Calculated properties

At the DFT-PBE level, Nb₄C₃Si MAX phase shows a DOS within ~0.4 eV of E_F of 0.438 states/eV per atom.
According to DFT-PBE, Fe₇Ni (space group Im-3m, cubic) (under biaxial strain of +1.6% in the (111) plane) has a unit-cell parameter a of 5.766 Å, a D_calc of 7.793 g/cm^3, an average nearest-neighbor distance of 2.457 Å, a d_min(Fe–first shell) of 2.457 Å, a d_max from Fe to its first coordination shell of 2.510 Å and a strain perpendicular to the (111) plane of -0.764 %.
At the DFT-r2SCAN level, beta-gallium monoselenide (space group P6₃/mmc, hexagonal) shows a hole effective mass (harmonic mean over directions) of 0.270 m0. Measurements on GaSe (P63/mmc) find a hole mass of 0.8 m_e (hexagonal, in the basal plane).
At the DFT-PBEsol level, defect chalcopyrite CdGa2S4 (space group I-4) (-3% uniaxial strain along [100]) shows a calculated direct band gap of 2.030 eV. Experiment gives unstrained CdGa2S4 (thiogallate, I-4) a smallest direct gap of 3.25 eV (300 K, forbidden transition, optical).
At the HSEsol level, ordered AlTe₀.₂₅Se₀.₂₅S₀.₅ (space group P3m1, trigonal) (constrained to the Ga₄TeSeS₂ lattice) shows a calculated band gap of 1.5 eV.
According to SevenNet-l3i5+D3(BJ) (machine-learned potential), zinc tungsten oxide (space group P2/c, monoclinic) (uniaxial [010] strain of -1%) has a V/N of 11 A^3/atom. When unstrained ZnWO4 (P2/c) is measured, the volume is 11.07 Å³/atom (293 K, diffraction).
According to DFT-PBEsol, NiAg3In8 (space group C2) (+0.5% uniaxial strain along [001]) has a V/N of 21 A^3/atom.
According to optB88-vdW, palladium has a DOS within ~0.2 eV of E_F of 2.204 states/eV per atom, an avg. Fermi velocity v_F of 2.793 10⁵ m/s, an isotropic shear modulus μ (Hill approximation) of 40.88 GPa, an E_Hill of 113.8 GPa, a C11 of 204.9 GPa and a C12 of 159.6 GPa. Experimentally, it has a shear modulus of 43 GPa (polycrystal, coarse-grained, fully dense), a Young's modulus of 121 GPa, a C11 of 226.2 GPa (280 K) and a C12 of 177.1 GPa (single crystal, 293 K, ultrasonic).
According to DFT-PBEsol, Cu₂In₂SnSb (space group P-4m2, tetragonal) has a ΔH_f of 0.0 eV/atom.
According to DFT-r2SCAN, Ba₃B₂As₄ (space group P2₁2₁2₁, orthorhombic) (at a pressure of 4 GPa) has a hole effective mass (harmonic mean over directions) of 1.804 m0.
At the DFT-PBEsol level, Ba₂HgCuO₄ (space group P4/mmm, tetragonal) shows a unit-cell parameter a of 3.871 Å, a unit-cell parameter c of 9.626 Å, a D_calc of 6.938 g/cm^3, an average nearest-neighbor distance of 2.150 Å, a d_min(Hg–first shell) of 1.992 Å and a d_max from Hg to its first coordination shell of 1.992 Å. Experiment gives it a = 3.878, c = 9.507 Å.
At the DFT-PBE level, Nb₃CrSe₆ (space group P6₃22, hexagonal) shows a DOS within ~0.4 eV of E_F of 0.281 states/eV per atom, a spin polarization around the Fermi energy of 69.62 % and a highest spin magnetic moment among all atomic sites of 3.268 μB.